| compound | symmetry | theory | result | measured |
|---|---|---|---|---|
| molybdenum rhodium phosphide (MoRhP) | P-62m | DFT (r2SCAN) | formation energy per atom -0.6 eV/atom | - |
| Y4N2S3 | C2/m | DFT (PBE) | formation energy per atom -2.0 eV/atom | - |
| Pd5Cu10Sn3 | I4mm | DFT (PBEsol) | formation energy per atom -0.2 eV/atom | - |
| LiAu$_{4}$ intermetallic | I4/m | DFT (PBE) | volume per atom 17 A^3/atom | - |
| BGd$_{3}$O$_{6}$ | Cmc2$_{1}$ | DFT (PBE) | formation energy per atom -3.2 eV/atom | - |
| AcAl2Si2 | P4/nmm | DFT (r2SCAN) | net magnetic moment μ 0.0 Bohr magnetons per atom | - |
| chalcopyrite CuGaSe$_{2}$ | - | r2SCAN with spin-orbit coupling | CB-edge spin splitting Δ$_{c}$ from r2SCAN 0.000 meV; α$_{R}$ (CBM, r2SCAN) 0.10 eV Å; fraction of the CBM spin texture along a single axis (r2SCAN) 50 %; overall uniaxial spin fraction at the conduction band minimum in r²SCAN 50 %; valley splitting Δ$_{v}$ of the valence band edge at the r²SCAN level 0.000 meV | - |
| scandium sulfide (ScS) | P6$_{3}$/mmc | DFT (r2SCAN) | formation energy per atom -2.1 eV/atom | ScS (Fm-3m): formation enthalpy = -413 kJ/mol (powder, 298 K, mass-loss Knudsen effusion) |
| lithium calcium osmium oxide (LiCa$_{3}$OsO$_{6}$) | R-3c | DFT (r2SCAN) | maximum atomic magnetic moment μ$_{max}$ 1.32 μ_B; saturation magnetic polarisation J$_{s}$ 0.00 T; energy of the lowest non-ferromagnetic order relative to the ferromagnetic state -50 meV per magnetic atom | ordered moment = 2.2 μB (for Os, neutron powder diffraction) |
| Cu2MgZrO4 | C2/m | an optimally tuned hybrid with spin-orbit coupling | computed electronic band gap 3.7 eV | - |
| Li2GeSi | I-4 | DFT (r2SCAN) | formation energy per atom -0.2 eV/atom | - |
| actinium scandium antimonide (AcScSb) | I4/mmm | r2SCAN+rVV10 | volume per atom 31 A^3/atom | - |
| Li2Cu3Mn5Te10 | P2 | r2SCAN+rVV10 | volume per atom 28 A^3/atom | - |
| C$_{2}$O$_{2}$Ti$_{3}$ | P-3m1 | r2SCAN+rVV10 | volume per atom 11 A^3/atom | - |
| chromium niobium vanadium oxide (CrNbVO$_{6}$) | Pc | r2SCAN+U | volume per atom 11 A^3/atom | - |
| mercury palladium sulfide (HgPdS$_{2}$) | I4$_{1}$/a | r2SCAN+rVV10 | formation energy per atom -0.3 eV/atom | - |